| Crystal | Space group | Case | experiment | Theory | Remark | Result |
|---|---|---|---|---|---|---|
| ordered Mg0.4Zn0.6Se0.2Te0.8 | R3m, no. 160 | - | - | HISS | - | calculated direct band gap 2.558 eV |
| ordered Ga0.6Al0.4P0.4Sb0.6 | R3m, no. 160 | +6.75% shear strain between [11-20] and [1-100] | - | HISS | - | calculated direct band gap 0.819 eV; energy relative to the unstrained structure 17.33 meV per atom; τ 3.350 GPa |
| scheelite-type lutetium arsenate | - | on the lattice of LuVO4 | - | HSE12s | - | calculated direct band gap 6.263 eV |
| Ca2AlBiO6 | I4/m | - | - | r²SCAN0 | - | calculated direct band gap 4.217 eV |
| Ba2AlBiO6 | Fm-3m | - | - | HSEsol | - | calculated direct band gap 1.692 eV |
| LiKO | Cmce, no. 64 | - | - | HSE06 | - | calculated direct band gap 4.124 eV |
| SnHfZn2Mg2O8 | C2/m, no. 12 | - | - | HSE06 | - | calculated direct band gap 4.362 eV |
| K3Sc2AlSb3H3 | R3 | on the lattice of Rb3Sc2AlSb3H3 | - | HISS+SOC | - | calculated direct band gap 2.367 eV |
| ordered Sc0.5Al0.5N | I41/amd, no. 141 | - | - | LDA | - | calculated direct band gap 0.924 eV |
| GeH4 | I-43m | - | - | rev-vdW-DF2 | doubtful: two programs disagree under rev-vdW-DF2 | calculated direct band gap 5.989 eV |
| MoY6O12 | R-3, no. 148 | +3% uniaxial strain along [11-20], other dimensions held | - | HSE06 | - | calculated direct band gap 3.744 eV |
| ordered AlP0.75As0.25 | I-42m, no. 121 | -1.2% uniaxial strain along [001] | - | r²SCAN | - | calculated direct band gap 1.758 eV |
| ordered Ga0.625Al0.375Sb | P3m1, no. 156 | - | - | HSE06 | - | calculated direct band gap 0.886 eV |
| MgZnO2 | I41/amd | - | MgZnO2 (alloy, P63mc): band gap 4.5 eV (film) | PBEsol | - | calculated direct band gap 3.134 eV |
| yttrium orthovanadate | P2/c, no. 13 | on the lattice of InVO4 | unstrained YVO4 (I41/amd): band gap 3.8 eV | PBEsol | - | calculated direct band gap 2.053 eV |
| GeBiTe3 | R-3, no. 148 | +3% uniaxial strain along [1-100] | - | r²SCAN | - | calculated direct band gap 0.541 eV |
| Ga4NP2As | I-42m | +1.8% shear strain between [110] and [001] | - | r²SCAN | - | calculated direct band gap 1.075 eV |
| ZrSe2 | I-42d | - | ZrSe2 (P-3m1): smallest direct gap 1.61 eV | SCAN+rVV10 | - | calculated direct band gap 2.071 eV |
| Zn5HgCdO7 | R3m, no. 160 | - | - | r²SCAN | doubtful: the gap is so narrow that the bands may be crossed or inverted | calculated direct band gap 0.023 eV |
| hafnium silicate | P21/m, no. 11 | - | - | MVS | - | calculated direct band gap 6.135 eV |
| 15R-zinc sulfide | R3m, no. 160 | - | ZnS (β, F-43m): band gap 3.6 eV (0 K) | vdW-DF2 | - | calculated direct band gap 2.079 eV |
| cadmium cyanamide | R-3m, no. 166 | +4.5% shear strain between [0001] and [11-20] | - | N12 | - | calculated direct band gap 2.673 eV |
| PdRb2F6 | P-3m1, no. 164 | - | - | HSE06 | - | calculated direct band gap 4.658 eV; Hill-averaged shear modulus G_H 9.42 GPa; E_Hill 24.63 GPa; elastic stiffness constant C11 46.14 GPa; elastic stiffness constant C12 16.67 GPa; elastic stiffness constant C13 11.06 GPa |
| ordered InP0.6As0.4 | I-4m2, no. 119 | - | InP0.6As0.4 (alloy, F-43m): band gap 0.93 eV (film, 4 K, photoluminescence) | HSE06 | - | calculated direct band gap 0.940 eV |